Calculated properties

1. SnIrO4 [I41md]: PBEsol length of lattice vector a 6.541 angstrom, c 6.420 angstrom, density 9.066 g/cm^3, avg. NN distance rNN 1.998 angstrom, smallest interatomic separation 1.989 angstrom
2. CdH2 [Fm-3m]: r²SCAN length of lattice vector a 5.056 angstrom, density 5.881 g/cm^3, avg. NN distance rNN 2.189 angstrom, smallest interatomic separation 2.189 angstrom
3. rock-salt ScS [Fm-3m]: r²SCAN length of lattice vector a 5.218 angstrom [experiment: a = 5.19 Å (NaCl type, 298 K)]
4. ScCd3 [P63/mmc]: PBE length of lattice vector a 6.409 angstrom, c 4.895 angstrom, density 7.290 g/cm^3, avg. NN distance rNN 3.067 angstrom, smallest interatomic separation 3.067 angstrom [experiment: a = 6.33, c = 4.853 Å (diffraction)]